First-principles data

Task: estimate the PBEsol result for D022-Ga3Ti (using the TiAl3 cell parameters).
Answer: density of electronic states g(E) within roughly 0.2 eV on either side of the Fermi level 0.405 states/eV per atom and average vF 4.999 10⁵ m/s

Q: What does LDA give for orthorhombic ordered Zr0.25Ti0.75N (space group Cmmm)?
A: The density of electronic states g(E) within roughly 0.2 eV on either side of the Fermi level is 0.409 states/eV per atom.

Task: estimate the LDA result for hexagonal tungsten monocarbide.
Answer: density of electronic states g(E) within roughly 0.2 eV on either side of the Fermi level 0.147 states/eV per atom

Q: What does r2SCAN give for rock-salt SnAs (space group Fm-3m)?
A: The density of electronic states g(E) within roughly 0.2 eV on either side of the Fermi level is 0.308 states/eV per atom, the average vF is 15.06 10⁵ m/s, the orientationally averaged unscreened plasma frequency is 8.792 eV and the directionally averaged resistivity–mean free path product is 9.646 10⁻¹⁶ Ω m².

Task: estimate the vdW-DF2 result for trigonal Cu2AgRu (space group P3m1).
Answer: density of electronic states g(E) within roughly 0.2 eV on either side of the Fermi level 0.896 states/eV per atom and average vF 4.116 10⁵ m/s

Task: estimate the WC result for Ba2PdO3 (space group Immm).
Answer: density of electronic states g(E) within roughly 0.2 eV on either side of the Fermi level 0.158 states/eV per atom

Q: What does LDA give for δ-titanium(II) hydride (space group Fm-3m)?
A: The density of electronic states g(E) within roughly 0.2 eV on either side of the Fermi level is 0.554 states/eV per atom and the average vF is 1.974 10⁵ m/s.

Task: estimate the r2SCAN result for trigonal RuTaCN (space group P3m1).
Answer: density of electronic states g(E) within roughly 0.2 eV on either side of the Fermi level 0.599 states/eV per atom and average vF 3.142 10⁵ m/s

Q: What does PBEsol give for BaSi (space group Cmcm)?
A: The density of electronic states g(E) within roughly 0.2 eV on either side of the Fermi level is 0.349 states/eV per atom, the average vF is 3.340 10⁵ m/s, the orientationally averaged unscreened plasma frequency is 2.057 eV and the directionally averaged resistivity–mean free path product is 48.72 10⁻¹⁶ Ω m².

Task: estimate the PBE result for trigonal MoWB (space group P3m1) (using the WMoC cell parameters).
Answer: density of electronic states g(E) within roughly 0.2 eV on either side of the Fermi level 0.383 states/eV per atom and average vF 5.953 10⁵ m/s

Task: estimate the PBE result for tetragonal IrLaSi3 (space group I4mm) (+2% (001) biaxial strain).
Answer: density of electronic states g(E) within roughly 0.2 eV on either side of the Fermi level 0.349 states/eV per atom, strain energy 9.555 meV per atom and mean in-plane stress σ∥ (positive = tensile) 4.044 GPa

Q: What does PW91 give for tetragonal Al2RhTi (space group P4/mmm)?
A: The density of electronic states g(E) within roughly 0.2 eV on either side of the Fermi level is 0.755 states/eV per atom and the average vF is 3.627 10⁵ m/s.

Task: estimate the PW91 result for alpha-diplatinum silicide.
Answer: density of electronic states g(E) within roughly 0.2 eV on either side of the Fermi level 0.246 states/eV per atom and average vF 10.59 10⁵ m/s

Q: What does PBE give for fcc iridium (space group Fm-3m)?
A: The density of electronic states g(E) within roughly 0.2 eV on either side of the Fermi level is 0.960 states/eV per atom, the average vF is 7.581 10⁵ m/s, the orientationally averaged unscreened plasma frequency is 10.36 eV and the directionally averaged resistivity–mean free path product is 3.764 10⁻¹⁶ Ω m².
In experiments on Ir (Fm-3m), the product of resistivity and mean free path is 3.8 10⁻¹⁶ Ω m² (film, 295 K, by Fuchs' model, Fuchs-Sondheimer fit of resistivity against thickness).

Task: estimate the PBEsol result for alpha-elemental magnesium.
Answer: density of electronic states g(E) within roughly 0.2 eV on either side of the Fermi level 0.375 states/eV per atom, average vF 10.37 10⁵ m/s, shear modulus (VRH average) 20.23 GPa, E_Hill 51.56 GPa, second-order elastic constant C11 67.15 GPa and second-order elastic constant C12 27.98 GPa
In experiments on it, the shear modulus is 17.3 GPa (hcp, polycrystal), the Young's modulus is 44.1 GPa (hcp), the C11 is 59.28 GPa (single crystal, 300 K) and the C12 is 26.1 GPa (hcp).

Task: estimate the LDA result for hexagonal molybdenum monoboride (space group P-6m2) (using the MoC cell parameters).
Answer: density of electronic states g(E) within roughly 0.2 eV on either side of the Fermi level 0.800 states/eV per atom and average vF 4.701 10⁵ m/s